Simulation summary

crystal, symmetry, case, expt., method, remark, result
La1 Li2 Lu1 Te4, P2/m, -, -, PBEsol, -, atomic volume 28.4 Å^3/atom
Ge1 O4 Zr1, Cmmm, at 2 GPa, -, r2SCAN0, -, calculated minimum direct band gap 4.314 eV
SnGe3Te4, Pm-3m, -, -, r2SCAN, -, calculated density 6.256 g/cm³; mean nearest-neighbor separation 3.040 Å; a 6.081 Å; average bond length from Sn to its 6 closest atoms 3.040 Å; average bond length from Ge to its 6 closest atoms 3.040 Å
As1 Au1 Sr2, Fm-3m, -, -, PET-OMAD-S (machine-learned potential), -, B0 45 GPa
Ag5 W1, R32, -, -, LDA, doubtful: it includes the strain energy of another functional's geometry, heat of formation 0.57 eV/atom
Cu2O, Pn-3m, "+3% biaxial strain in the (111) plane, other dimensions held", -, r2SCAN, doubtful: two programs disagree under PBEsol, strain-induced change in total energy 16.92 meV atom⁻¹
Hf1 Sn1 Ti1 Zr1, P4mm, -, -, SOGGA, -, atomic volume 20.0 Å^3/atom
Ba2 S4 Sn1, Ama2, -, Ba2 S4 Sn1 (Pna21): volume 29.54 Å³/atom (diffraction), r2SCAN, -, atomic volume 30.7 Å^3/atom
Hf2S, P63/mmc, "+1.5% biaxial strain in the (0001) plane, other dimensions held", -, r2SCAN, without LO-TO splitting, ω_max(Γ) 303 cm⁻¹
Cd1 Pb4 S5, I4, -, -, HSE06, -, a 9.263 Å; lattice constant c 5.960 Å; calculated density 7.153 g/cm³; mean nearest-neighbor separation 2.768 Å
Ge1 Si4 Sn3, P1, -, -, PBEsol, -, atomic volume 25.1 Å^3/atom
LiLa2AuO2Te2, P-4m2, +1.5% biaxial strain in the (001) plane, -, PBEsol, -, strain-induced change in total energy 3.397 meV atom⁻¹; mean biaxial stress (tension positive) 1.704 GPa
La4S2TeSeH4, C2/m, -1.5% biaxial strain in the (010) plane, -, SevenNet-0 (machine-learned potential), -, strain-induced change in total energy 3.558 meV atom⁻¹; mean biaxial stress (tension positive) -1.969 GPa
CsYIn2Br6, R3, -, -, HISS, -, calculated band-gap energy 4.20 eV
CuAgSi2N2O2, Pm, -, -, PBEsol, -, heat of formation -1.27 eV/atom
Ag1 Rh1 S2, R-3m, -, -, HSE06, -, calculated band-gap energy 1.72 eV